First-principles data

| Formula | Space group | System | Theory | Remark | WF [eV] | lab value |
|---|---|---|---|---|---|---|
| SrNiAl2 | Cmcm, #63 | (1 1 0) surface plane, 7.7 Å thick film | GGA-PBEsol | - | 2.93 | - |
| NbRh | P2_1/m, #11 | (0 1 0) surface plane, 9.1 Å thick film | GGA-PBEsol | - | 4.57 | - |
| Zr4Ag | I4/m, #87 | (1 0 1) surface plane, 7.1 Å thick film | GGA-PBEsol | - | 3.41 | - |
| Ni2Al5 | - | (001)-oriented film, around 10 Å in thickness | GGA-PBEsol | - | 4.48 | - |
| Bi2CuO4 | I4/mmm, #139 | (1 0 0) surface plane, 3.9 Å thick film | HISS | - | 4.90 | Bi2CuO4 (P4/ncc): work function = 5.79 eV (film, UPS secondary-electron cutoff) |
| RuCrO4 | Cmmm, #65 | (0 1 0) surface plane, 9.6 Å thick film | r2SCAN+rVV10 | doubtful | 6.00 | - |
| BaSrZnAl | R3m, #160 | (11-20) surface plane, 8.9 Å thick film | vdW-DF3-opt2 | - | 3.04 | - |
| RuIr | P-6m2, #187 | (11-20) surface plane, 5.4 Å thick film | GGA-PBEsol | - | 4.79 | - |
| Ba2Ag | - | (100) film, about 12 Å thick, with Cd for the outermost Ag | r2SCAN meta-GGA | - | 2.70 | - |
| Hf2VS6 | R-3, #148 | two-dimensional structure, number of layers: 1 | r2SCAN+D3(BJ) | - | 6.33 | - |
| PdNi2 | P-3m1, #164 | (10-10) surface plane, 4.5 Å thick film | GGA-PBEsol | - | 5.06 | - |
| Y3Bi2S | P-3m1, #164 | (10-10) surface plane, 14.6 Å thick film | GGA-PBEsol | - | 3.45 | - |
| Hf2TiTe6 | R-3, #148 | two-dimensional structure, layer count 2 | r2SCAN+D3(BJ) | doubtful | 4.88 | - |
| Ca4AgCuN2 | Amm2, #38 | (0 1 0) surface plane, 8.8 Å thick film | HSE06 hybrid DFT | - | 2.98 | - |
| Ag2Cu5 | I4/mmm, #139 | (0 0 1) surface plane, 11.9 Å thick film | HSE06 hybrid DFT | - | 4.17 | - |
| Ag3Cu2Al3 | R3m, #160 | (11-20) surface plane, 4.2 Å thick film | HSE12s | - | 4.26 | - |
| BaPdSn3 | - | (100)-oriented film, around 10 Å in thickness | DFT-LDA | - | 4.01 | - |
| NbPdSi | Pnma, #62 | (1 1 0) surface plane, 4.9 Å thick film | GGA-PBEsol | - | 4.59 | - |
| Sc6ZnBi2 | P-62m, #189 | (10-10) surface plane, 13.5 Å thick film | DFT-LDA | - | 3.56 | - |
| BaAu2Ga2 | I4/mmm, #139 | (1 0 0) surface plane, 6.8 Å thick film | WC | - | 3.02 | - |
| HfTaB4 | P6/mmm, #191 | (11-20) surface plane, 9.3 Å thick film | r2SCAN meta-GGA | - | 4.87 | - |
| LaIr2Al2 | - | (100)-oriented film, slab thickness of about 8 Å, indexed in the ordered cell, Al atoms nearest the surface replaced with Ga | HISS | - | 3.99 | - |
| Mo5Ag | C2/m, #12 | (1 1 0) surface plane, 7.7 Å thick film | HSE06 hybrid DFT | - | 3.90 | - |
| Ca3Mg2Al | P4/mmm | (110) surface, 8.1 Å film | DFT-LDA | - | 3.37 | - |